lithium tungstate (C2/m, monoclinic); r2SCANh; average volume per atom 10.5 A^3/atom; vs observed: Li2WO4 (C2/c): volume = 10.36 Å³/atom (diffraction)
Cs2Si2Te2S3 (P213, cubic); r2SCAN+rVV10; average volume per atom 37.3 A^3/atom
MoO3 (Pbcn); DFT-HSE06; average volume per atom 14.1 A^3/atom; vs observed: MoO3 (Pnma): volume = 12.69 Å³/atom (diffraction)
KHg2AlTe4 (C2221, orthorhombic); DFT-r2SCAN; average volume per atom 34.8 A^3/atom
La4O4TeSe (Cmmm, orthorhombic); r2SCAN+rVV10; average volume per atom 21.3 A^3/atom
HP3-silicon disulfide; r2SCAN+rVV10; average volume per atom 21.7 A^3/atom; vs observed: volume = 21.34 Å³/atom (diffraction)
boron oxide (Fdd2, orthorhombic); DFT-HSE06; average volume per atom 13.2 A^3/atom; vs observed: B2O3 (P3121): volume = 9.05 Å³/atom (diffraction)
Fe4RuSi5 (Pmma, orthorhombic); DFT-PBEsol; average volume per atom 10.7 A^3/atom
Li12Ca2La2Te3 (R-3m, rhombohedral); DFT-r2SCAN; average volume per atom 25.8 A^3/atom
NiBeAl3 (Cmcm, orthorhombic); DFT-r2SCAN; average volume per atom 13.5 A^3/atom
CaZn9Si2 (I41/amd); DFT-r2SCAN; average volume per atom 15.9 A^3/atom
BaSnP2 (I-42d); HSE06+D3; average volume per atom 27.4 A^3/atom
Al4BiSb3 (R3m, rhombohedral); DFT-r2SCAN; average volume per atom 30.1 A^3/atom
rhombohedral bismuth triiodide (R-3, rhombohedral); r2SCAN+rVV10; average volume per atom 42.9 A^3/atom; vs observed: volume = 42.23 Å³/atom (diffraction)
claudetite (As2O3) (P21/c); r2SCAN+rVV10; average volume per atom 15.3 A^3/atom; vs observed: volume = 16.56 Å³/atom (diffraction)
CoFe3S4 (P-42m, tetragonal); DFT-r2SCAN; average volume per atom 19.1 A^3/atom